## rhombohedral TaScC2 (space group R-3m)
r2SCAN meta-GGA results
DOS within ~0.2 eV of E_F: 0.125 states/eV per atom
ħω_p (directional average): 3.718 eV
bare in-plane plasma frequency ω_p,ab: 3.772 eV
Drude plasma frequency for light polarized along c: 3.607 eV
bulk resistivity × MFP, directional mean: 25.78 10⁻¹⁶ Ω m²
resistivity–mean free path product in the basal plane: 25.25 10⁻¹⁶ Ω m²

## cubic Ru3HfB (space group Pm-3m)
HSE06 hybrid DFT results
DOS within ~0.2 eV of E_F: 0.262 states/eV per atom

## tetragonal Ta2HfN (space group P4/nmm)
WC results
DOS within ~0.2 eV of E_F: 0.668 states/eV per atom

## orthorhombic Zn3La (space group Pmmn), lattice fixed to that of LaAl3
HSE12s results
DOS within ~0.2 eV of E_F: 0.738 states/eV per atom

## cubic V7Ge (space group Pm-3)
OFR2 results
DOS within ~0.2 eV of E_F: 0.923 states/eV per atom

## hcp Ti, under +3.6% shear between [0001] and [11-20]
WC results
DOS within ~0.2 eV of E_F: 1.190 states/eV per atom
average Fermi velocity: 2.563 10⁵ m/s

## orthorhombic In3CuLa4 (space group Pmm2)
DFT-LDA results
DOS within ~0.2 eV of E_F: 1.077 states/eV per atom

## Hf2CSe MAX phase
SCAN+rVV10 results
DOS within ~0.2 eV of E_F: 0.169 states/eV per atom

## orthorhombic CuSbTe (space group Pmn2_1)
AM05 results
DOS within ~0.2 eV of E_F: 0.381 states/eV per atom

## FeRh2In (space group P4/mmm), at 12 GPa
r2SCAN meta-GGA results
DOS within ~0.2 eV of E_F: 0.577 states/eV per atom
average Fermi velocity: 3.307 10⁵ m/s
degree of spin polarisation around E_F: -45.66 %
highest spin moment of any atom: 3.422 μB

## tetragonal Ni2PdMoGe2 (space group P4mm), -1.5% strain along [001], no Poisson relaxation
rev-vdW-DF2 results
DOS within ~0.2 eV of E_F: 0.814 states/eV per atom

## orthorhombic AuBaSi (space group Pmma)
r2SCAN meta-GGA results
remark: doubtful
DOS within ~0.2 eV of E_F: 0.357 states/eV per atom

## tetragonal CuMoZr2 (space group P4/mmm), lattice fixed to that of Zr2MoAu
WC results
DOS within ~0.2 eV of E_F: 0.989 states/eV per atom
average Fermi velocity: 3.421 10⁵ m/s

## Ta5Zn (space group P-62m)
DFT (PBEsol) results
DOS within ~0.2 eV of E_F: 1.328 states/eV per atom

## tetragonal Fe2NbZr (space group P4/mmm)
DFT (PBEsol) results
DOS within ~0.2 eV of E_F: 0.761 states/eV per atom
average Fermi velocity: 3.272 10⁵ m/s
degree of spin polarisation around E_F: 59.05 %
shear modulus (VRH average): 58.49 GPa
aggregate Young's modulus Y (VRH): 159.0 GPa
stiffness matrix element C11: 302.1 GPa

## tetragonal NbZrCN (space group P4/mmm)
HSE06 hybrid DFT results
DOS within ~0.2 eV of E_F: 0.308 states/eV per atom
average Fermi velocity: 9.121 10⁵ m/s

## MgRuPb2O6 (space group C2/m)
DFT (PBEsol) results
DOS within ~0.2 eV of E_F: 0.414 states/eV per atom
degree of spin polarisation around E_F: 24.11 %
shear modulus (VRH average): 53.01 GPa
aggregate Young's modulus Y (VRH): 140.8 GPa
highest spin moment of any atom: 0.765 μB
ν (Hill average): 0.328

## rhombohedral AlRuBiLaO6 (space group R3), at p = 12 GPa
PBEsol+SOC results
DOS within ~0.2 eV of E_F: 0.430 states/eV per atom
highest spin moment of any atom: 0.663 μB
maximum absolute local orbital moment: 0.062 μB

## beta-Sn, +2.4% (100) biaxial strain
HSEsol results
DOS within ~0.2 eV of E_F: 0.421 states/eV per atom
average Fermi velocity: 14.04 10⁵ m/s

## hexagonal Al3Hf4 (space group P6/mmm)
optB88-vdW results
DOS within ~0.2 eV of E_F: 0.430 states/eV per atom

## Ta2NbIr (space group Ama2)
AM05 results
DOS within ~0.2 eV of E_F: 0.528 states/eV per atom

## orthorhombic Y4P3Sb (space group Cmmm)
r2SCAN+SOC results
DOS within ~0.2 eV of E_F: 0.086 states/eV per atom

## Al2In2PAs3 (space group C2/m), +1.2% biaxial strain in the (001) plane
DFT (PBEsol) results
DOS within ~0.2 eV of E_F: 0.413 states/eV per atom
total energy per atom referenced to zero strain: 2.417 meV/atom
direction-averaged in-plane stress σ_ip (positive for tension): 1.650 GPa

## orthorhombic LaBa3 (space group Pmm2)
r2SCAN meta-GGA results
DOS within ~0.2 eV of E_F: 1.730 states/eV per atom

## HfGaAl (space group Pmma)
DFT (PBEsol) results
DOS within ~0.2 eV of E_F: 0.451 states/eV per atom

## cubic CoRhFeSi (space group F-43m)
PBEsol+SOC results
DOS within ~0.2 eV of E_F: 1.384 states/eV per atom
highest spin moment of any atom: 2.850 μB
maximum absolute local orbital moment: 0.083 μB

## hexagonal InTi4N2S (space group P-6m2)
DFT-LDA results
DOS within ~0.2 eV of E_F: 0.528 states/eV per atom

## tetragonal Cu2NiTa (space group P4/mmm), lattice fixed to that of TaNiAl2
mBEEF results
DOS within ~0.2 eV of E_F: 0.737 states/eV per atom
average Fermi velocity: 3.664 10⁵ m/s

## monoclinic InCoSi (space group P2_1/m)
DFT (PBEsol) results
DOS within ~0.2 eV of E_F: 0.534 states/eV per atom
shear modulus (VRH average): 59.90 GPa
aggregate Young's modulus Y (VRH): 155.7 GPa
ν (Hill average): 0.299
longitudinal acoustic velocity (polycrystalline average): 5.340 km s⁻¹
v_t (polycrystal): 2.857 km s⁻¹

## monoclinic Ga3InZn (space group Cm)
r2SCAN meta-GGA results
DOS within ~0.2 eV of E_F: 0.342 states/eV per atom

## fluorite-type NiSi2, +2% (001) biaxial strain
DFT-LDA results
DOS within ~0.2 eV of E_F: 0.294 states/eV per atom
average Fermi velocity: 6.670 10⁵ m/s
ħω_p (directional average): 5.680 eV
bare in-plane plasma frequency ω_p,ab: 5.809 eV
Drude plasma frequency for light polarized along c: 5.412 eV
bulk resistivity × MFP, directional mean: 12.47 10⁻¹⁶ Ω m²
expt.: unstrained NiSi2 (Fm-3m): plasma energy 4.6 eV (Drude fit to optical constants); unstrained NiSi2 (Fm-3m): plasma energy 4.6 eV

## tetragonal Al4AuRh3 (space group P4/mmm)
DFT-LDA results
DOS within ~0.2 eV of E_F: 0.273 states/eV per atom